Task: estimate the GGA-PBEsol result for orthorhombic GaAl2AsSb2 (space group Imm2, orthorhombic) (under an applied pressure of 4.5 GPa).
Answer: theoretical minimum vertical band gap 0.728 eV

Q: What does GGA-PBE give for orthorhombic Pb3ZrTi2O9 (space group Cmm2, orthorhombic)?
A: The theoretical minimum vertical band gap is 2.907 eV.

Q: What does rev-vdW-DF2 give for rhombohedral CdPTe3 (space group R-3, rhombohedral)?
A: The theoretical minimum vertical band gap is 0.495 eV.

Q: What does GW (G0W0@PBEsol) give for half-Heusler TiPtGe?
A: The theoretical minimum vertical band gap is 2.222 eV.

Q: What does HSE06@PBE give for beta-GaS (+3% (0001) biaxial strain)?
A: The theoretical minimum vertical band gap is 1.793 eV.
In the lab, unstrained GaS (P63/mmc) shows a smallest direct gap of 2.92 eV (modulated reflectance at room temperature).

Q: What does GLLB-SC give for rhombohedral Al2O3 (space group R-3, rhombohedral)?
A: The theoretical minimum vertical band gap is 9.531 eV.
When Al2O3 (α (sapphire), R-3c) is measured, the band gap is 8.8 eV.

Q: What does PBE0@PBE give for rhombohedral LiNbWO6 (space group R3, rhombohedral)?
A: The theoretical minimum vertical band gap is 5.285 eV.

Q: What does HSE06@PBE give for tetragonal CdSn2ZnO4 (space group P4mm, tetragonal) (under an applied pressure of 3 GPa)?
A: The theoretical minimum vertical band gap is 1.629 eV.

Task: estimate the DFT-LDA result for TiSi2O6 (space group C222).
Answer: theoretical minimum vertical band gap 4.306 eV

Task: estimate the HSE result for spinel Y2CdSe4 (space group Fd-3m, cubic).
Answer: theoretical minimum vertical band gap 1.524 eV

Task: estimate the GGA-PBE result for orthorhombic HAlO2 (space group Pnma, orthorhombic) (constrained to the HGaO2 lattice).
Answer: theoretical minimum vertical band gap 4.730 eV

Q: What does GGA-PBEsol give for a two-dimensional crystal of Re3Te2Se2Br (isotropic in-plane strain of +1%)?
A: The theoretical minimum vertical band gap is 1.059 eV.

Q: What does GGA-PBE give for tetragonal perovskite BaTiO3 (+1.2% (110) biaxial strain)?
A: The theoretical minimum vertical band gap is 2.330 eV.
When unstrained BaTiO3 (P4mm) is measured, the smallest direct gap is 3.05 eV (298 K, optical absorption).

Q: What does r²SCAN give for hexagonal CdS (space group P63mc, hexagonal) (+1.5% [0001] uniaxial strain)?
A: The theoretical minimum vertical band gap is 1.585 eV.
Experiment gives unstrained CdS (sphalerite, F-43m) a band gap of 2.42 eV (298 K).

Q: What does HSE give for a two-dimensional crystal of TiS2?
A: The theoretical minimum vertical band gap is 1.162 eV.

Q: What does GGA-PBEsol give for orthorhombic HfZrO4 (space group Pban, orthorhombic)?
A: The theoretical minimum vertical band gap is 4.282 eV.

Task: estimate the HSE06@PBE result for hexagonal Y3CF5 (space group P-62m, hexagonal).
Answer: theoretical minimum vertical band gap 2.302 eV

Q: What does GGA-PBEsol give for tetragonal Ba2ZrTiO6 (space group P4/mmm, tetragonal) (under an applied pressure of 12 GPa)?
A: The theoretical minimum vertical band gap is 2.049 eV.

Task: estimate the GW (G0W0@PBE) result for rutile SnO2 (under an applied pressure of 4.5 GPa).
Answer: theoretical minimum vertical band gap 2.433 eV
In the lab, SnO2 (tetragonal, P42/mnm) at ambient pressure shows a band gap of 3.6 eV.

Task: estimate the r²SCAN result for tetragonal In6P3As2Sb (space group P-4m2, tetragonal) (-3.6% [110] uniaxial strain).
Answer: theoretical minimum vertical band gap 0.147 eV

Task: estimate the HSE result for monoclinic Zn4SSe3 (space group Cm, monoclinic).
Answer: theoretical minimum vertical band gap 2.857 eV

Q: What does r2SCANh give for tetragonal Ti2CO2 (space group I-4m2, tetragonal) (constrained to the Ge2CO2 lattice)?
A: The theoretical minimum vertical band gap is 2.117 eV.

Task: estimate the rev-vdW-DF2 result for tetragonal ScTaN2F2 (space group P-4m2, tetragonal) (constrained to the YTaN2F2 lattice).
Answer: theoretical minimum vertical band gap 2.406 eV

Q: What does HSE give for monoclinic SiO2 (space group C2/c, monoclinic) (-1.5% (001) biaxial strain)?
A: The theoretical minimum vertical band gap is 7.413 eV.
When unstrained SiO2 (P42/mnm) is measured, the optical gap is 8.75 eV (single crystal, 290 K, optical absorption threshold).